First-principles data

RuIr<sub>3</sub>Co intermetallic [C2/m]
functional: SevenNet-0 (machine-learned potential)
mean atomic volume: 13.7 Å³ per atom

CaHgBr2 [R-3m]
functional: HSE06
mean atomic volume: 46.8 Å³ per atom

Fe<sub>2</sub>CoPd<sub>3</sub> intermetallic [P4/mmm]
functional: r²SCAN
mean atomic volume: 13.6 Å³ per atom

Al5N3As2 [C2]
functional: HSE06
mean atomic volume: 14.2 Å³ per atom

TaCo<sub>2</sub>Al<sub>5</sub> intermetallic [I4/mmm]
functional: EAM (force field)
remark: doubtful: it relaxed to a cell whose proportions differ from the given one's by over 8%
mean atomic volume: 15.1 Å³ per atom

KLiZnTe<sub>2</sub> (potassium lithium zinc telluride) [I-4m2]
functional: PBEsol
mean atomic volume: 27.6 Å³ per atom

InCrO3 [R-3]
functional: r²SCAN
mean atomic volume: 11.2 Å³ per atom

HfSn<sub>3</sub>S<sub>4</sub>Se<sub>4</sub> [Cm]
functional: HSE06+D3
mean atomic volume: 25.1 Å³ per atom

MgCu<sub>2</sub>SiS<sub>2</sub>Te<sub>2</sub> [Fmm2]
functional: HSE12
mean atomic volume: 22.9 Å³ per atom

Y<sub>5</sub>Mo<sub>2</sub>S<sub>12</sub> (yttrium molybdenum sulfide) [C2/m]
functional: r²SCAN
mean atomic volume: 22.8 Å³ per atom

MgY3Ir3Zn2 [Amm2]
functional: PBEsol
mean atomic volume: 18.9 Å³ per atom

SrInAlTe<sub>4</sub> (strontium indium aluminum telluride) [P4/nbm]
functional: PBEsol
mean atomic volume: 33.8 Å³ per atom

Ni<sub>2</sub>V<sub>2</sub>O<sub>7</sub> (nickel(II) pyrovanadate) [C2/c]
functional: MACE-MPA-0 (machine-learned potential)
remark: not the ground state
mean atomic volume: 13.6 Å³ per atom
experiment: Ni2V2O7 (P21/c): volume 11.33 Å³/atom (diffraction)

Sc<sub>3</sub>Zr<sub>2</sub>Co<sub>2</sub> intermetallic [C2/m]
functional: r²SCAN
mean atomic volume: 19.5 Å³ per atom

Sr<sub>2</sub>Ca<sub>2</sub>MgAg intermetallic [P-1]
functional: PET-OMat-S (machine-learned potential)
mean atomic volume: 38.2 Å³ per atom

CsYMnBr<sub>6</sub> (cesium yttrium manganese bromide) [P312]
functional: HSE06
mean atomic volume: 40.4 Å³ per atom

PdAs<sub>2</sub> (palladium diarsenide) [Pa-3]
functional: r²SCAN
mean atomic volume: 18.2 Å³ per atom
experiment: volume 17.87 Å³/atom (diffraction)

SrNiTeO6 [P312]
functional: PBEsol
mean atomic volume: 13.1 Å³ per atom

WRuPdSi3 [Pmm2]
functional: r²SCAN
mean atomic volume: 16.0 Å³ per atom

SbAs<sub>5</sub>S<sub>3</sub>Se<sub>6</sub> [Cm]
functional: r2SCAN+D3(BJ)
mean atomic volume: 23.1 Å³ per atom

PtPd<sub>2</sub>Tl intermetallic [P4/mmm]
functional: r²SCAN
mean atomic volume: 16.7 Å³ per atom

SrCaRhAgN [Pmmm]
functional: HSE06
mean atomic volume: 20.9 Å³ per atom

V<sub>5</sub>Si (vanadium silicide) [Cmmm]
functional: r²SCAN
mean atomic volume: 13.0 Å³ per atom

Mg4Zn2CoNiF16 [P-1]
functional: SevenNet-0 (machine-learned potential)
mean atomic volume: 11.7 Å³ per atom

TiMo3 [Fm-3m]
functional: PBEsol
mean atomic volume: 15.2 Å³ per atom

Al<sub>5</sub>GaP<sub>5</sub>As [P1]
functional: r²SCAN
mean atomic volume: 20.9 Å³ per atom

ordered AlAs<sub>0.25</sub>Sb<sub>0.75</sub> [I-42m]
functional: MACE-MPA-0 (machine-learned potential)
mean atomic volume: 28.1 Å³ per atom

Fe<sub>3</sub>Co<sub>4</sub>Ge<sub>2</sub> (iron cobalt germanide) [P-3m1]
functional: PET-OMat-S (machine-learned potential)
mean atomic volume: 11.7 Å³ per atom

Zr<sub>2</sub>NiPdBi<sub>2</sub> intermetallic [Pmm2]
functional: r2SCAN+D3(BJ)
mean atomic volume: 23.0 Å³ per atom

Mg3Zr2TaZn3Sn3 [P-1]
functional: r²SCAN
mean atomic volume: 19.0 Å³ per atom

Mo<sub>2</sub>O<sub>3</sub> (molybdenum sesquioxide) [R-3c]
functional: PBEsol
mean atomic volume: 10.3 Å³ per atom

Fe<sub>2</sub>O<sub>3</sub> (iron sesquioxide) [R-3c]
functional: rigid-ion Morse (force field)
mean atomic volume: 9.5 Å³ per atom
experiment: Fe2O3 (C2/c): volume 10.07 Å³/atom (293 K, diffraction)